PBEsol run on NaSnS2 (space group Imma) finished: mean atomic volume = 21.4 Å3/atom
PBEsol run on calcite-type MnCO₃ finished: mean atomic volume = 10.0 Å3/atom; vs experiment: volume 10.28 Å³/atom (diffraction)